DFT results

hexagonal LiTaO2 (space group P63/mmc) / DFT-PBEsol / mean electronic relative permittivity: 7.719 / mean lattice thermal conductivity at 300 K: 27.08 W/(m K) / lattice thermal conductivity across the c axis at 300 K: 37.10 W/(m K) / lattice thermal conductivity along the c axis at 300 K: 7.049 W/(m K) / mean lattice thermal conductivity at 300 K with a single isotope of each element: 27.22 W/(m K) / long-wavelength refractive index (mean over directions): 2.778
tetragonal LaAu4In2 (space group I4/mmm) / DFT (r2SCAN) / volume: 21 Å³/atom
YMn2Ga2C (space group P4/mmm), -3% uniaxial strain along [100], other dimensions held / hybrid DFT (HSE06) (remark: without LO-TO splitting) / top optical phonon: 619 cm-1
cubic Pt6AgSb (space group Fm-3m) / DFT-PBEsol / Poisson's ratio (Hill average): 0.385 / longitudinal speed of sound in a polycrystal: 4.096 km/s / transverse speed of sound in a polycrystal: 1.770 km/s / elastic Debye temperature: 237.4 K
hexagonal MoP (space group P-6m2), uniaxial [1-100] strain of +0.8% / DFT (LDA) (remark: without LO-TO splitting) / top optical phonon: 421 cm-1; vs observed: unstrained MoP (P-6m2): highest zone-centre phonon = 409 cm⁻¹ (single crystal, Raman at room temperature)
orthorhombic Pd3In (space group Pmm2), fixed Pd3Ag cell / hybrid DFT (HSE06) / density of states within about 0.2 eV of the Fermi level: 0.379 states/eV per atom / mean Fermi velocity: 6.360 10⁵ m/s
tetragonal BaO2 (space group I4/mmm), -3% uniaxial strain along [100], other dimensions held / DD-r2SCANH / calculated band gap: 5.2 eV
orthorhombic ordered Ta0.5Nb0.5W2 (space group Cmm2) / DFT-PBEsol / energy of formation: 0.0 eV/atom
hexagonal Mg3BN3 (space group P63/mmc), (0001) plane strained biaxially by +1.5% / PET-MAD-S 1.6 (machine-learned potential) (remark: without LO-TO splitting) / top optical phonon: 1782 cm-1
Ga4Se5S (space group Cm) / r2SCAN+D4 (remark: doubtful) / hole mass (harmonic mean over directions): 0.861 m_e
tetragonal MgZn2S3 (space group P-4m2) / hybrid DFT (HSE06) / calculated smallest direct gap: 3.618 eV
orthorhombic MgLuAlO4 (space group Imma) / DFT-PBEsol / elastic Debye temperature: 526.6 K
tetragonal CaPtAl3 (space group I4mm) / hybrid DFT (HSE06) / lowest optical phonon at the zone centre (negative if imaginary): 112.3 cm⁻¹
Li2TaNbO6 (space group Imm2) / DFT (r2SCAN) / hole mass (harmonic mean over directions): 1.644 m_e
tetragonal BeCdGe2As4 (space group I-4), uniaxially strained by +2% along [001], zero transverse strain / DFT-PBEsol / energy relative to the unstrained cell: 2.824 meV/atom / uniaxial stress, positive in tension: 2.024 GPa
tetragonal Pb4GeS3Se2 (space group I4mm) / DFT (LDA) / volume: 25 Å³/atom